- K2NaAu4 in R-3m, no. 166: r²SCAN+rVV10 theoretical density 6.76 g/cm³, energy of cohesion 2.80 eV/atom, Fermi-level density of states 0.299 per eV per atom
- NaSnP in P63mc, no. 186: r²SCAN+rVV10 incompressibility 36 GPa
- Ag3Sn4Se8 in C2/m: r²SCAN+rVV10 G 25 GPa, Young's modulus (Y) 66 GPa
- CaMgS2 in P3m1, no. 156: r2SCAN volume per atom 23.5 A^3/atom
- Er2CuGa in P4/mmm, no. 123: r2SCAN G 43 GPa, Young's modulus (Y) 108 GPa
- Li2Pb2S3 in P-3m1, no. 164: r²SCAN+rVV10 E_form -0.93 eV/atom
- La2Au3Zn in Fmmm, no. 69: r2SCAN theoretical density 10.85 g/cm³, energy above the convex hull of competing phases -5 meV/atom, energy of cohesion 4.09 eV/atom, Fermi-level density of states 0.67 per eV per atom
- GaAlTe2Se in Cc, no. 9: HSE06 volume per atom 29.8 A^3/atom
- nickel in Fm-3m, no. 225: r2SCAN particle elongation (Gibbs–Wulff construction) 1, flatness of the equilibrium crystal shape 1, weighted surface energy of the Wulff shape 2.269 J/m2, energy of formation for a particle 5 nanometres in size 0.191 eV/atom, Wulff shape sphericity Ψ 0.93 [lab value: mean surface energy = 1.86 J/m² (in ultra high vacuum or helium)]
- Hg5Te4S in I-4, no. 82, face: (1 3 6): r²SCAN+rVV10 A({136})/A_total from the Wulff construction 0.0 %
- 2H-indium arsenide(10-10) surface: r²SCAN+rVV10 ionisation energy 5.09 eV [lab value: InAs (F-43m): ionisation energy = 5.42 eV]
- CoSnF6 in R-3: r²SCAN+rVV10 calculated electronic band gap 1.91 eV
- GdMnAl4 in Pmma, no. 51: r2SCAN RMS Fermi velocity vF,rms 3.84 10⁵ m/s, Drude plasma frequency for E ∥ a 2.75 eV, plasma frequency for light polarized along b 2.66 eV, intraband plasma frequency for c-axis polarisation 2.68 eV
- Al4C2SeS in I-4, Mn on Al's site: the study of a defect (r²SCAN, against HSE06's band edges) E_f(defect) at EF = (EV + EC)/2 for the most favorable chemical potentials 1.65 eV
- CCPS in P21/c, no. 14: r²SCAN+rVV10 incompressibility 38 GPa
- Sr2GaTaO6 in I4/m: r²SCAN+rVV10 theoretical density 7.13 g/cm³, energy above the convex hull of competing phases -52 meV/atom, energy of cohesion 6.36 eV/atom
- SrLa2Se4 in I-42d, no. 122: HSE06 magnetic moment per atom 0.00 μ_B/atom
- Zn2GaPN4 in I-4, no. 82, neutral vacant gallium site: r2SCAN vacancy-induced change in total magnetic moment 3 Bohr magnetons
- Cu2GeO3 in Cc, no. 9, arsenic atom occupying a germanium lattice site: the study of a defect (r²SCAN, against HSE06's band edges, with one trapped carrier's self-interaction removed) E_f(defect) at EF = (EV + EC)/2 for the most favorable chemical potentials -0.02 eV, ΔHf of the defect at EF = E_VBM + Eg/2 on its energetically preferred site, in its most favorable growth limit -0.02 eV
- Cd5TeS4 in I-4m2: the study of doping limits (r²SCAN+rVV10, against HSE06's band edges) n-type doping limit (E_CBM − EF) -0.50 eV, lowest Fermi level attainable by p-type doping, referenced to the VBM -0.23 eV, larger of the n-type and p-type doping limits -0.23 eV
- CdSb2O6 in P-31m, no. 162: HSE06 calculated electronic band gap 3.50 eV [lab value: band gap = 3.48 eV (powder, diffuse reflectance)]
- Sr2Pr2NiCrO8(001) surface in Amm2, no. 38: band alignment (HSE06, as a correction to r²SCAN+rVV10) (remark: the crystal distorts in a learned potential; 4f levels left out) lower of the electron and hole barrier heights from silicon calculated with HSE06 -1.21 eV, hole barrier height from Si (HSE06, most stable facet) -1.21 eV, HSE06 conduction-band discontinuity ΔEC at the lowest-energy face with respect to silicon 1.84 eV
- K2NaInP2 in Ibam, no. 72: r2SCAN E_form -0.59 eV/atom
- InAlSb2 in P-4m2: derived from a search for surface states (r²SCAN+rVV10) (remark: may differ on a face or cut of like energy) semilocal Eg(surface)/Eg(bulk) 77 %
- Fe5B2P in I4/mcm, no. 140: r2SCAN theoretical density 7.11 g/cm³, energy above the convex hull of competing phases -3 meV/atom, energy of cohesion 5.18 eV/atom, Fermi-level density of states 0.57 per eV per atom
- Y3N2 in R-3m, no. 166: r²SCAN+rVV10 (remark: the magnetic order is undecided) maximum magnetic moment on an individual atom 0.10 Bohr magnetons, magnetization 0.02 T, Fermi-level spin polarization magnitude 8 %, ferromagnetic stabilization energy relative to the lowest competing magnetic order 2 meV per magnetic atom
- Ga4GeSb2Se in I-42m, no. 121: HSE06 calculated smallest direct gap 0.72 eV, bandgap calculated with spin–orbit coupling (SOC) 0.52 eV
- CaMgSb2 in Pnma: r²SCAN+rVV10 theoretical density 4.64 g/cm³, energy above the convex hull of competing phases 43 meV/atom, energy of cohesion 3.19 eV/atom, Fermi-level density of states 0.03 per eV per atom
- K2MnSe2(110) surface in Ibam, no. 72: r2SCAN specific surface energy 0.27 J/m2
- Ni6CuZn3 in P21/m, no. 11: r2SCAN incompressibility 181 GPa
- MnNb8Mo3O32 in P1, (100) surface: r2SCAN (remark: may be polar) specific surface energy 0.86 J/m2
- Nb6InBi in Pm-3, (111) surface: r2SCAN WF 3.78 eV